Calculations on RbBS₃ [P2₁/c] with r²SCAN yield a density of 2.67 g/cm³, an energy above competing phases of -1 meV/atom and a cohesive energy of 4.00 eV/atom.

Calculations on Ca₃Ga₂P₄ [Pnnm] with r²SCAN yield a volume of 22.1 Å³ per atom.

With r²SCAN, we obtain for Sc₃Bi [Pm3̄m] a density of 5.97 g/cm³, an energy above competing phases of 88 meV/atom, a cohesive energy of 4.00 eV/atom and a states at Fermi level of 0.70 per eV per atom.

With r²SCAN, we obtain for CaPtPb [Pnma] a bulk modulus of 75 GPa.

With r2SCAN+rVV10, we obtain for Cu₂(AsO₄)Br [P2₁/m] a net moment of 0.00 μB per atom.

With r2SCAN+rVV10, we obtain for RbTaSe₃ [Cmc2₁] an energy of formation of -1.13 eV per atom.

Calculations on Na2ZnAlF7 [Imma] with HSE06 yield a theoretical least direct gap of 7.37 eV.

Calculations on iron(III) bromide (FeBr₃) [R3̄] with r2SCAN+U yield a volume of 29.4 Å³ per atom.

With r²SCAN, we obtain for Sr₅Au₂O₈ [I4/mmm] a volume of 16.1 Å³ per atom. Experiment gives Sr5Au2O8 (F222) a volume of 14.97 Å³/atom (diffraction).

With r²SCAN, we obtain for sodium metavanadate (NaVO₃) [R3c] a net moment of 0.00 μB per atom.

Calculations on germanium diphosphide (GeP₂) [C2/m] with r²SCAN yield a density of 3.28 g/cm³ and a cohesive energy of 3.57 eV/atom.

Calculations on Na2BeO2 [Ibam] with HSE06 yield a theoretical least direct gap of 5.71 eV.

Calculations on MgNbS₂Cl [P3m1] with r2SCAN+rVV10 yield a density of 3.85 g/cm³ and a cohesive energy of 4.80 eV/atom.

With r²SCAN, we obtain for KCuMnF₆ [C2/c] (remark: the magnetic order is undecided) a net moment of 0.00 μB per atom.

With r²SCAN, we obtain for sodium tetrafluoroborate (NaBF₄) [Pnma] a theoretical least direct gap of 9.04 eV.

Calculations on Ni₂RhBe₃ [P4/mmm] with r²SCAN yield a net moment of 0.00 μB per atom.